Computed values

Calculations on CaPbScIn (space group #216) with optB88-vdW yield a softest optical mode frequency at q = 0 (negative if unstable) of 93.17 cm-1.
Calculations on HfZrTiS6 (space group #146) with rVV10 yield a direction-averaged hole mass mh (harmonic mean) of 0.620 m₀.
With LDA, we obtain for Ga2SeTe2 (space group Imm2) (+1% biaxial strain in the (001) plane) an energy difference ΔE with respect to the unstrained lattice of 1.055 meV per atom and a mean in-plane stress σ∥ (positive = tensile) of 0.695 GPa.
With PBEsol, we obtain for TiMnRhSi (space group F-43m) a softest optical mode frequency at q = 0 (negative if unstable) of 265.5 cm-1.
With r2SCAN, we obtain for Co3Pt6Cu2Ni (space group #12) a formation enthalpy of -0.10 eV atom⁻¹.
With N12, we obtain for Cs3RbC4N4 (space group #42) an electron band mass of 1.09 m₀.
With r2SCAN, we obtain for Na2RbPS4 (space group #121) a static k value of 6.7.
Calculations on RbNaS (space group #129) with r2SCAN yield a formation enthalpy of -1.29 eV atom⁻¹.
With CHGNet 0.3.0 (machine-learned potential), we obtain for NbAgCo3Ni (space group #160) (+1.5% biaxial strain in the (0001) plane) an atomic volume of 13.0 Å³/atom.
Calculations on La3AlO (space group #221) (+1.12% shear strain between [110] and [001]) with HSE06 yield a softest optical mode frequency at q = 0 (negative if unstable) of 97.14 cm-1.
Calculations on Pd2Ga2Ge (space group P-3m1) with PBEsol yield an electrical resistivity at 300 K of 18.1 μΩ cm.
Calculations on RbMgAuTe2 (space group Cmme) with evGW0@r2SCAN yield a computed minimum direct energy gap of 3.482 eV.
Calculations on LiLa2O3H (space group #71) with HSE06 yield a computed minimum direct energy gap of 3.972 eV.
Calculations on W2IrCo (space group #123) with PET-OMat-S (machine-learned potential) yield a softest optical mode frequency at q = 0 (negative if unstable) of 109.8 cm-1.
With PBEsol, we obtain for Ba2SrCaO4 (space group #10) (+1.8% shear strain between [100] and [010]) an energy difference ΔE with respect to the unstrained lattice of 0.781 meV per atom and a shearing stress (τ) of 0.781 GPa.
Calculations on LuAlB2O6 (space group #148) with LDA (remark: doubtful) yield a direction-averaged hole mass mh (harmonic mean) of 2.187 m₀.
With r2SCAN, we obtain for In4BPAs4 (space group Imm2) (remark: without LO-TO splitting) a top zone-centre optical mode of 530 cm-1.
As measured, unstrained MgTiO3 (geikielite, R-3) has a band gap of 3.7 eV. With WC, we obtain for ilmenite-type magnesium titanium trioxide (-4.5% uniaxial strain along [0001], other dimensions held) a computed minimum direct energy gap of 3.634 eV.
Calculations on RbNaIn2Br4 (space group P2/m) with LDA (VWN) yield a computed bandgap of 2.07 eV.
With MACE-MPA-0 (machine-learned potential), we obtain for Hf2Nb3V3S12 (space group #1) a GH of 28.82 GPa, a Hill-averaged Young's modulus of 72.25 GPa, a maximum phonon frequency at Γ (simulation cell) of 374.3 cm-1, a νH of 0.254, a vL (polycrystal) of 4.263 km s⁻¹ and a speed of sound (shear waves, polycrystal) of 2.450 km s⁻¹.
In the lab, RbScO2 (P63/mmc) shows a volume of 14.63 Å³/atom (diffraction). Calculations on RbScO2 (space group #129) with PET-OMAD-S (machine-learned potential) yield an atomic volume of 17.3 Å³/atom.
Calculations on GeSi4 (space group #119) with r2SCAN yield a unit-cell parameter a of 3.878 Å, a unit-cell parameter c of 27.41 Å, a density of 2.981 g cm⁻³ and an avg. NN distance rNN of 2.368 Å.
With HSE06, we obtain for Rb4AuBr3 (space group Cmmm) a computed bandgap of 4.02 eV.
Calculations on Sr2ZrAlO6 (space group #225) with PBEsol yield a N(E) within ~0.2 eV of EF of 0.452 states/eV per atom, a GH of 87.35 GPa, a Hill-averaged Young's modulus of 222.1 GPa, a C11 of 298.8 GPa, a C12 of 93.24 GPa and a C44 of 78.36 GPa.
Calculations on Ti7NbC4 (space group R3m) with LDA yield a formation enthalpy of -0.71 eV atom⁻¹.
With SCAN, we obtain for WNi3Pt (space group #8) a N(E) within ~0.4 eV of EF of 0.925 states/eV per atom.
Calculations on RuPd5 (space group #189) (+1.5% uniaxial strain along [11-20]) with r2SCAN+rVV10 yield a N(E) within ~0.2 eV of EF of 1.815 states/eV per atom, an energy difference ΔE with respect to the unstrained lattice of 1.867 meV per atom and a uniaxial stress σ (positive in tension) of 2.741 GPa.
Calculations on SrCaPtAu (space group F-43m) with SG4 yield a N(E) within ~0.2 eV of EF of 0.482 states/eV per atom and an average Fermi velocity of 6.867 10⁵ m/s.
With LDA, we obtain for GeSn4C (space group Cm) (at 4.5 GPa) a N(E) within ~0.2 eV of EF of 0.131 states/eV per atom.
With HSE06, we obtain for Ru3Pt (space group Pm-3m) a computed bandgap of 0.00 eV.
Calculations on HfTiO4 (space group P21/m) (on the lattice of HfSnO4) with mBJ yield a computed minimum direct energy gap of 3.824 eV.
Calculations on Na2TiCrTe4 (space group #10) with HSE06 yield a highest spin moment of any atom of 3.479 μB.